Q: What does PBEsol+D3 give for H5NCl2 [Imm2]?
A: The formation energy from the elements is -0.90 eV/atom.

Task: estimate the rVV10 result for C18H12N2Se2 [P-1].
Answer: V/N 10.6 Å3/atom

Q: What does MACE-MPA-0 (machine-learned potential) give for SnWO5 [C2]?
A: The V/N is 12.4 Å3/atom.

Task: estimate the r2SCAN result for EuAu [Cmcm].
Answer: mean Fermi velocity ⟨vF⟩ 2.639 10⁵ m/s, spin polarization near the Fermi level 56.27 % and maximum atom-resolved spin moment 6.557 Bohr magnetons

Q: What does LDA give for Ca2CdO3 [P-3m1]?
A: The electron effective mass is 0.38 m0.

Q: What does MACE-MPA-0 (machine-learned potential) give for Sr4CuAuAs2 [P4/mmm]?
A: The G_VRH is 18.69 GPa, the Young's modulus (Voigt–Reuss–Hill average) is 47.37 GPa, the elastic tensor component C11 is 57.50 GPa, the elastic tensor component C12 is 28.97 GPa, the elastic tensor component C13 is 15.46 GPa and the elastic tensor component C33 is 70.52 GPa.

Q: What does HSE06 give for YZn2Al [P63/mmc] (remark: without LO-TO splitting)?
A: The highest phonon wavenumber at q = 0 (without LO–TO splitting) is 273 cm⁻¹.

Q: What does rVV10 give for NbMoAl6 [P4/mmm] (under uniaxial strain of -3% in the [001] direction)?
A: The V/N is 15.4 Å3/atom.

When CsAu (Pm-3m) is measured, the volume is 38.71 Å³/atom (diffraction).
Task: estimate the WC result for CsAu [Pm-3m].
Answer: V/N 35.7 Å3/atom

Task: estimate the mBEEF result for C6H18N8O6S2 [P-1].
Answer: calculated band gap 3.40 eV

As measured, C28H18N2O2 (P21/c) at ambient pressure has a volume of 9.75 Å³/atom (296 K, diffraction).
Task: estimate the optPBE-vdW result for C28H18N2O2 [P21/c] (under 4.5 GPa).
Answer: V/N 8.0 Å3/atom

Task: estimate the MACE-MPA-0 (machine-learned potential) result for Ga7P4As3 [R3m] (remark: without LO-TO splitting).
Answer: highest phonon wavenumber at q = 0 (without LO–TO splitting) 357 cm⁻¹